PET-MAD-S 1.6 (machine-learned potential) run on AgCd2AlS4 (I-42m) finished: atomic volume = 23.2 Å³ per atom
vdW-DF-cx run on ScBiSe3 (R3m), Ti substituting for Sc, 25% Ti finished: theoretical largest spacing between adjacent energy levels near the Fermi level = 0.777 eV, theoretical HOMO-LUMO energy gap ΔE_HL = 0.000 eV
r2SCAN run on BaAgZn2 (R-3m), neutral Zn-on-Ag antisite, 32-atom host supercell finished: average DOS within approximately ±0.4 eV of the Fermi level = 0.625 states/eV per atom
PBEsol run on Nb8ReWMo2 (C2/m) finished: E_form = -0.13 eV/atom
PBE0 run on Ba2In2O5 (Ima2), In-site Zn (6-fold site), on 1 of 8 sublattice sites finished: theoretical largest spacing between adjacent energy levels near the Fermi level = 1.769 eV, theoretical HOMO-LUMO energy gap ΔE_HL = 0.000 eV; vs experiment: Ba2In2O5 (Ima2): optical gap 2.94 eV (at an unstated temperature, by diffuse reflectance spectroscopy, on a polycrystal)
LDA run on La5SnTe4 (I4/m) (remark: doubtful: it includes the strain energy of another functional's geometry) finished: E_form = -1.47 eV/atom
r2SCAN run on W (Pm-3n), substitutional La (12-fold site), 6.25% La substitution finished: a-axis lattice constant = 5.125 Å, average distance from the dopant site to its 12 nearest neighbors = 2.969 Å, relative variation of the volume per atom = 4.314 %
HSE06 run on Nb2IrSi2 (P4/mbm), (100) surface, 12.2 Å film (remark: doubtful: it includes the strain energy of another functional's geometry) finished: surface energy γ = 2.51 J/m2
r²SCAN+rVV10 run on GeO (Pca2_1), ultrathin sheet, 2 layers thick finished: harmonic average of the effective mass of holes over crystal directions = 3.095 m_e
PBEsol run on Bi2Ti2O7(110) surface (C2/m), film 16.7 angstroms in thickness finished: surface energy γ = 0.54 J/m2
r2SCAN run on Pt(10-10) surface (P6_3/mmc), film 9.5 angstroms in thickness finished: theoretical E_g = 0.00 eV; vs experiment: bulk Pt (Fm-3m): band gap 0 eV (a metal, no gap)
PBEsol run on Cd2ZnS2Te (Imm2) finished: compression modulus = 57 GPa